Calculated properties

1T-PdSe2 (#164), pressure: 1 GPa by vdW-DF-C09 (remark: without LO-TO splitting) => highest Γ-point phonon frequency 231 cm^-1 [observed: PdSe2 (orthorhombic puckered pentagonal layered, Pbca) at ambient pressure: highest zone-centre phonon 271.5 cm⁻¹ (300 K, Raman)]
Ba2AuAs (R-3m) by PBEsol (remark: without LO-TO splitting) => highest Γ-point phonon frequency 121 cm^-1
RhLiNa2H6 (#164), biaxially strained by -0.8% in the (0001) plane by HSE06 (remark: without LO-TO splitting) => highest Γ-point phonon frequency 1937 cm^-1
HfRu2Ga (P4/mmm) by PBEsol (remark: without LO-TO splitting) => highest Γ-point phonon frequency 235 cm^-1
AlBiPAs (#115), using the TlAlPAs cell parameters by LDA (remark: without LO-TO splitting) => highest Γ-point phonon frequency 458 cm^-1
Co2TaB2 (#139), biaxially strained by -0.75% in the (110) plane by HSE03 (remark: without LO-TO splitting) => highest Γ-point phonon frequency 677 cm^-1
InAuHf (#63) by PET-MAD-S 1.6 (machine-learned potential) (remark: without LO-TO splitting) => highest Γ-point phonon frequency 165 cm^-1
HfAgCsF6 (#149), applied [1-100]–[11-20] shear of +2.25% by r2SCAN (remark: without LO-TO splitting) => highest Γ-point phonon frequency 577 cm^-1
AlBAsSb (#25), biaxially strained by +0.5% in the (001) plane by r2SCAN (remark: without LO-TO splitting) => highest Γ-point phonon frequency 563 cm^-1
SrMgHgN2 (I4mm) by r2SCAN (remark: without LO-TO splitting) => highest Γ-point phonon frequency 663 cm^-1
ordered Mg0.25Zn0.75S (#115) by PBEsol (remark: without LO-TO splitting) => highest Γ-point phonon frequency 398 cm^-1
Sn4Co (#68), using the AuSn4 cell parameters by MACE-MPA-0 (machine-learned potential) (remark: without LO-TO splitting) => highest Γ-point phonon frequency 141 cm^-1
SC16 GaAs, +3% uniaxial deformation along [001] by LDA (remark: without LO-TO splitting) => highest Γ-point phonon frequency 250 cm^-1 [observed: unstrained GaAs (F-43m): highest zone-centre phonon 269 cm⁻¹ (far-infrared ellipsometry)]
K2CdGeSe4 (I-42m) by r²SCAN+D3(BJ) (remark: without LO-TO splitting) => highest Γ-point phonon frequency 275 cm^-1
ZrSe2 (R3m) by rVV10 (remark: without LO-TO splitting) => highest Γ-point phonon frequency 233 cm^-1
TaAlPb2O6 (#123) by MACE-MPA-0 (machine-learned potential) (remark: without LO-TO splitting) => highest Γ-point phonon frequency 676 cm^-1
Al4NP3 (#115) by PBEsol (remark: without LO-TO splitting) => highest Γ-point phonon frequency 529 cm^-1
CuEuSF (#129) by SevenNet-l3i5 (machine-learned potential) (remark: without LO-TO splitting) => highest Γ-point phonon frequency 289 cm^-1
zinc-blende SrO by LDA (remark: without LO-TO splitting) => highest Γ-point phonon frequency 346 cm^-1 [observed: SrO (Fm-3m): highest zone-centre phonon 227 cm⁻¹ (infrared dielectric response)]
alpha-BeO by PBEsol+D3(BJ) (remark: without LO-TO splitting) => highest Γ-point phonon frequency 884 cm^-1 [observed: highest zone-centre phonon 1097 cm⁻¹ (bromellite, Raman)]
MgGeP2 (#122), ε = +2.4% along [001], all other strain components zero by r²SCAN+D3(BJ) (remark: without LO-TO splitting) => highest Γ-point phonon frequency 386 cm^-1
ordered GaP0.5As0.5 (#156), applied [11-20]–[1-100] shear of +1.12% by r2SCAN (remark: without LO-TO splitting) => highest Γ-point phonon frequency 380 cm^-1
VLuYAsO8 (#119) by PBEsol (remark: without LO-TO splitting) => highest Γ-point phonon frequency 906 cm^-1
YIn2ScN4 (#12) by PET-OMat-S (machine-learned potential) (remark: without LO-TO splitting) => highest Γ-point phonon frequency 554 cm^-1
W2Mo2S7Se (P3m1), -0.75% biaxial strain in the (0001) plane by r²SCAN+D3(BJ) (remark: without LO-TO splitting) => highest Γ-point phonon frequency 476 cm^-1
Na3AlGa2O6 (C2/m) by r2SCAN (remark: without LO-TO splitting) => highest Γ-point phonon frequency 598 cm^-1
MgGeN2 (I-42d), at 3 GPa by PET-OMat-S (machine-learned potential) (remark: without LO-TO splitting) => highest Γ-point phonon frequency 726 cm^-1
ordered Ge0.75Si0.25 (#51) by HSE06 (remark: without LO-TO splitting) => highest Γ-point phonon frequency 409 cm^-1
Li2GeSe2Te (#44), biaxially strained by +3% in the (001) plane by r2SCAN (remark: without LO-TO splitting) => highest Γ-point phonon frequency 349 cm^-1
SnCd2GeP4 (#82) by r2SCAN (remark: without LO-TO splitting) => highest Γ-point phonon frequency 366 cm^-1
MoNb5 (#65) by HSE06 (remark: without LO-TO splitting) => highest Γ-point phonon frequency 245 cm^-1
Zn3Pd2Ti (#99) by PBEsol (remark: without LO-TO splitting) => highest Γ-point phonon frequency 249 cm^-1